{"formula": "AlGaTeO6", "sg": "P-421m", "xc": "HSE06@PBE", "calculated band gap [eV]": 3.0}
{"formula": "Ti3Hf2CN4", "sg": "R-3m", "case": "B incorporated on the N sublattice (next to 3 Hf and 3 Ti), 25% B", "xc": "r2SCAN", "density of states within about 0.4 eV of the Fermi level [states/eV per atom]": 0.344}
{"formula": "ordered LiTa0.5Nb0.5O3", "sg": "R3", "xc": "HSE06@PBE", "calculated band gap [eV]": 5.5}
{"formula": "wurtzite ZnS", "sg": "P63mc", "case": "(11-20) surface, 7.7 Å film", "xc": "WC", "electron affinity [eV]": 3.7, "observed": "ZnS (cubic, F-43m): electron affinity = 3.9 eV (298 K)"}
{"formula": "NbSe2 (niobium diselenide)", "case": "2D sheet", "xc": "PBEsol", "lattice constant a [Å]": 3.417, "height between the outermost atoms [Å]": 3.345}
{"formula": "ordered Sn0.75Ge0.25O", "sg": "P21", "case": "2D sheet, 1 layer", "xc": "LDA", "remark": "doubtful", "ionization energy [eV]": 5.3}
{"formula": "CuNi3Pt2", "sg": "P2/m", "xc": "LDA", "lattice constant a [Å]": 4.361, "lattice constant b [Å]": 2.621, "lattice constant c [Å]": 6.255, "density [g/cm³]": 14.64, "mean distance to the nearest neighbour [Å]": 2.512, "β of the conventional cell [°]": 92.79}
{"formula": "SnVSe3S", "case": "2D sheet", "xc": "PBE", "remark": "doubtful: it includes the strain energy of another functional's geometry", "energy of mixing from VSnSe4 and VSnS4 as such sheets [meV/atom]": -6.719}
{"formula": "Al8CdCu3", "sg": "Cmmm", "case": "neutral Cd on the Al site (next to 5 Al, 2 Cd and 2 Cu), 24-atom cell", "xc": "PBEsol", "mean outward shift of the defect site's first shell of neighbours [Å]": 0.041, "largest shift of a host atom [Å]": 0.144}
{"formula": "SnIn", "sg": "C2/m", "case": "(0 1 0) surface plane, 5.1 Å film", "xc": "PET-OMAD-S (machine-learned potential)", "remark": "doubtful", "surface energy [J/m2]": 0.5}
{"formula": "YBe2N2Br", "sg": "P-6m2", "case": "(11-20) surface plane, 4.7 Å film", "xc": "PBE", "remark": "doubtful: the cells may differ in a second way, such as a distortion that only some of them made, so their differences needn't come from the stated change", "surface energy [J/m2]": 0.1}
{"formula": "Sc3YB8", "sg": "P6/mmm", "xc": "r2SCAN", "density of states within about 0.4 eV of the Fermi level [states/eV per atom]": 0.276, "energy of mixing from YB2 and ScB2 in the P6/mmm structure [meV/atom]": 23.57}
{"formula": "Ga2PAs", "sg": "C2", "xc": "PET-OMAD-S (machine-learned potential)", "bulk modulus [GPa]": 71}
{"formula": "NaLiGa2Te4", "sg": "I-4", "case": "(100) surface, 16.9 Å film", "xc": "SevenNet-l3i5 (machine-learned potential)", "surface energy [J/m2]": 0.3}
{"formula": "CoNi2Cl5Br", "sg": "Cm", "xc": "PBEsol", "remark": "doubtful: it includes the strain energy of another functional's geometry", "energy of formation [eV/atom]": -0.6}
{"formula": "GaAl5N6", "case": "film with its surfaces parallel to the (10-10) planes, about 9 Å thick ({11-20} on the underlying hexagonal axes)", "xc": "r2SCAN", "ionization energy [eV]": 6.0}
{"formula": "Sb4SeS3I4", "sg": "Pm", "xc": "PBE+D3(BJ)", "density [g/cm³]": 5.523, "mean distance to the nearest neighbour [Å]": 2.738, "lattice constant a [Å]": 8.490, "lattice constant b [Å]": 4.069, "lattice constant c [Å]": 10.18, "β of the conventional cell [°]": 90.64}
{"formula": "V2O5 (vanadium(V) oxide)", "sg": "Pmmn", "case": "(0 1 0) surface plane, 5.8 Å film", "xc": "LDA", "calculated smallest direct gap [eV]": 1.643, "observed": "bulk V2O5 (Pmmn): smallest direct gap = 2.3 eV (powder, diffuse reflectance)"}
{"formula": "ordered Sn0.5Si0.5O2", "sg": "Cmmm", "case": "neutral missing O atom (4-fold site), 24-atom cell", "xc": "r2SCAN", "mean outward shift of the defect site's first shell of neighbours [Å]": -0.207, "largest shift of a host atom [Å]": 0.810}
{"formula": "PbSnSe2", "sg": "P4/nmm", "case": "(100) surface, 8.7 Å film", "xc": "LDA", "remark": "doubtful: it includes the strain energy of another functional's geometry", "surface energy [J/m2]": 0.4}
{"formula": "Tl2CdGeTe4", "sg": "I-42m", "case": "(100) surface, 4.2 Å film", "xc": "PBEsol", "electron affinity [eV]": 4.6}
{"formula": "MoReS4", "sg": "Cm", "case": "sheet, 1 layer", "xc": "vdW-DF-cx", "energy of formation [eV/atom]": -0.7}
{"formula": "2H-Si0.5Ge0.5", "case": "(11-20) surface plane, 7.9 Å film, hydrogen-capped", "xc": "PBEsol", "ionization energy [eV]": 4.8}
{"formula": "ordered Ta0.5Nb0.5Co3", "sg": "P-6m2", "case": "neutral missing Co atom (site 2 of 2), 24-atom cell, from the pure elements", "xc": "PBEsol", "defect formation energy [eV]": 2.1}